Formula, Symmetry, Functional, Remark, Bulk modulus [GPa], lab value
Ca2Zr3O8, "C2/m, no. 12", SevenNet-0 (machine-learned potential), -, 105, -
ordered In0.5Ga0.25Al0.25Sb, "R3m, no. 160", SevenNet-l3i5 (machine-learned potential), -, 36, -
Pb3SnTe4, C2/m, DFT-LDA, -, 49, -
CsLiHfF6, "P312, no. 149", SevenNet-0 (machine-learned potential), -, 21, -
anticotunnite Mg2Ge, -, GGA-PBEsol, -, 55, "Mg2Ge (Fm-3m): bulk modulus 54.6 GPa (single crystal, from measured single-crystal elastic constants)"
SrMg3S4, "Cmmm, no. 65", GGA-PBEsol, -, 70, -
BaCdPt2In, F222, GGA-PBEsol, doubtful: it relaxed to a cell whose proportions differ from the given one's by over 8%, 86, -
TiVNb6, "P4/mmm, no. 123", GGA-PBEsol, -, 171, -
InAl4P3As2, I-4m2, HSE, -, 81, -
BaPdAsO6, "P312, no. 149", SevenNet-0 (machine-learned potential), -, 89, -
Mn3Zn2Al, "Cmmm, no. 65", PET-OMat-S (machine-learned potential), -, 100, -
Na2Ni3Se4, "Fmmm, no. 69", GGA-PBEsol, -, 31, -
RbKAuAs, "P21/m, no. 11", HSE, -, 20, -
ordered ScTe0.5Se0.5, "P-6m2, no. 187", GGA-PBEsol, -, 79, -
Ti4CoCuAl4, "Amm2, no. 38", GGA-PBEsol, -, 132, -
ordered Al0.75Ga0.25P0.5Sb0.5, "C2, no. 5", PET-OMAD-S+D3(BJ) (machine-learned potential), -, 69, -
Rb2KInI3Br, Pm, PET-OMat-S (machine-learned potential), -, 10, -
MgZnPb2As4, I-4, GGA-PBEsol, -, 50, -
TaNbRu, "I4mm, no. 107", HISS, -, 260, -
ordered MgSe0.5Te0.5, "P4/mmm, no. 123", GGA-PBEsol, -, 56, -
CaYbCo4Ge4, "Cmmm, no. 65", GGA-PBEsol, doubtful: it relaxed to a cell whose proportions differ from the given one's by over 8%, 118, -
Hf3TaP4, "P3m1, no. 156", SevenNet-l3i5 (machine-learned potential), -, 151, -
LiLuC, "F-43m, no. 216", PET-OMAD-S+D3(BJ) (machine-learned potential), -, 168, -
Ta2TiC3, I4/mmm, r²SCAN, -, 313, -